First-principles data

Calculations on rock-salt TiN (-1.2% axial strain in the [111] direction) with MEAM (force field) yield a V/N of 9.5 Å^3/atom. When unstrained TiN (Fm-3m) is measured, the volume is 9.51 Å³/atom (diffraction).
With DFT-LDA, we obtain for monoclinic W2Mo2SeSTe6 [Pm] a calculated minimum direct band gap of 0.825 eV.
With MEAM (force field), we obtain for B2 NiMn [Pm-3m] a V/N of 11.7 Å^3/atom. Experimentally, NiMn (Pm-3m) has a volume of 13.23 Å³/atom (diffraction).
Calculations on ordered W$_{0.5}$Mo$_{0.5}$O$_3$ [P4mm] with r²SCAN (remark: doubtful: it includes the strain energy of another functional's geometry) yield an enthalpy of formation of -2.19 eV atom⁻¹.
With HSE06@PBE, we obtain for Al3PAsSb [P3m1] a calculated E$_{gap}$ of 1.18 eV.
Calculations on Li2CdSn [Fm-3m] with PET-MAD-S 1.6 (machine-learned potential) yield a lowest zone-center optical phonon frequency (negative if imaginary) of 77.55 1/cm.
With HSE06@PBE, we obtain for In2SeS [P63mc] (at 1 GPa) a calculated minimum direct band gap of 1.263 eV.
Calculations on Ba$_2$BiTaO$_6$ [Pmm2] (biaxially strained by +3% in the (100) plane) with GGA-PBE (remark: without LO-TO splitting) yield a highest optical phonon frequency at Γ of 742 1/cm.
Calculations on ordered Hf$_{0.5}$Ti$_{0.5}$N [P$\bar{6}$m2] with GGA-PBE yield a density of states N(E) averaged over approximately E$_F$ ± 0.2 eV of 0.271 states/eV per atom.
With GGA-PBEsol, we obtain for Ge$_3$SSe$_5$ [P3m1] (remark: doubtful: it includes the strain energy of another functional's geometry) an enthalpy of formation of -0.18 eV atom⁻¹.
With Stillinger-Weber (force field), we obtain for ordered Zn$_{0.5}$Hg$_{0.5}$S [P3m1] a G$_H$ of 28.10 GPa, a Hill Young's modulus E$_H$ of 76.10 GPa, a second-order elastic constant C$_{11}$ of 130.3 GPa, a second-order elastic constant C$_{12}$ of 67.38 GPa, a second-order elastic constant C$_{13}$ of 63.95 GPa and a second-order elastic constant C$_{33}$ of 130.1 GPa.
Calculations on a sheet of SnPtSe4 (+2% biaxial strain in its plane) with DFT-LDA yield an electron affinity of 4.99 eV.
Calculations on Ge$_5$SSe$_2$Te$_2$ [Cm] (biaxially strained by -1.5% in the (001) plane) with PET-OMAD-S (machine-learned potential) yield an E$_{strained}$ − E$_{unstrained}$ of 1.992 meV/atom and a mean in-plane stress (negative in compression) of -0.904 GPa.
Calculations on RuCuAl$_4$ [P4/mmm] with MACE-MPA-0 (machine-learned potential) yield a lowest zone-center optical phonon frequency (negative if imaginary) of 113.0 1/cm.
Calculations on Ni2GeSi [Pmc21] (-1.5% biaxial strain in the (100) plane) with GGA-PBE yield an a of 3.508 angstrom, a lattice constant b of 5.649 angstrom, a lattice parameter c of 5.176 angstrom, a crystal density of 7.061 g/cm3, an avg. NN distance r$_{NN}$ of 2.311 angstrom and a shortest Si–X distance (X in the first shell) of 2.283 angstrom.
With GGA-PBE, we obtain for ZnSiAsSb [R3m] (+1% (0001) biaxial strain, out-of-plane dimension fixed) a density of states N(E) averaged over approximately E$_F$ ± 0.2 eV of 0.331 states/eV per atom, an average electron speed at the Fermi level of 4.256 10⁵ m/s, an E$_{strained}$ − E$_{unstrained}$ of 1.707 meV/atom and a mean in-plane stress (negative in compression) of 1.203 GPa.
Calculations on CSi9 [I-4] with r²SCAN yield a lowest zone-center optical phonon frequency (negative if imaginary) of 201.0 1/cm.
With MACE-MPA-0 (machine-learned potential), we obtain for Pb$_2$HfTiO$_6$ [Pmm2] (remark: without LO-TO splitting) a highest optical phonon frequency at Γ of 690 1/cm.
With r²SCAN+rVV10, we obtain for TaW$_3$ [Ama2] an enthalpy of formation of 0.06 eV atom⁻¹.
Calculations on Ga [Im-3m] with GGA-PBEsol yield a density of states N(E) averaged over approximately E$_F$ ± 0.2 eV of 0.400 states/eV per atom and an energy per atom referenced to the I$\bar{4}$3d structure of 22.85 meV/atom.
Calculations on ordered PdSi$_{0.25}$Ge$_{0.75}$ [I4mm] (-2.4% strain along the [100] axis, no transverse cell relaxation) with PBE+rVV10L yield a density of states N(E) averaged over approximately E$_F$ ± 0.2 eV of 0.261 states/eV per atom, an E$_{strained}$ − E$_{unstrained}$ of 7.268 meV/atom and a uniaxial tensile stress (negative in compression) of -6.442 GPa.
With CHGNet 0.3.0+D3(BJ) (machine-learned potential), we obtain for ScF$_3$ [Pm$\bar{3}$m] (remark: without LO-TO splitting) a highest optical phonon frequency at Γ of 370 1/cm. Experiment gives ScF3 (Pm-3m) a highest zone-centre phonon of 520 cm⁻¹ (powder, infrared absorption band).
With GGA-PBE, we obtain for CoAuC2 [Amm2] (on the lattice of CoCuC2) an avg. NN distance r$_{NN}$ of 1.717 angstrom and an average distance from the Au site to the atoms in its nearest-neighbour shell of 2.034 angstrom.
Calculations on LaRu$_3$Si$_2$ [P6/mmm] (biaxially strained by +1.5% in the (0001) plane) with GGA-PBEsol yield a density of states N(E) averaged over approximately E$_F$ ± 0.2 eV of 0.840 states/eV per atom and an E$_{strained}$ − E$_{unstrained}$ of 3.284 meV/atom.